DFT results

diamond cubic Sn by DFT-LDA -> Hill-averaged Poisson ratio 0.284, Vickers hardness (empirical model) 3.414 GPa, longitudinal sound speed in the polycrystalline material 3.609 km s⁻¹, transverse wave speed c<sub>T</sub> in a polycrystalline solid 1.982 km s⁻¹, elastic Debye temperature θ<sub>D</sub> 202.5 K [measured: Debye temperature = 210 K (gray, calorimetric, low-temperature limit); Sn (I41/amd): Vickers hardness = 0.0696 GPa (polycrystal, load 0.49 N, Vickers microhardness), transverse speed of sound = 1.67 km/s (polycrystal, 295 K); Sn (phase not stated): longitudinal speed of sound = 3.32 km/s (plate (bulk) velocity); Sn (tetragonal, I41/amd): Poisson's ratio = 0.33 (298 K)]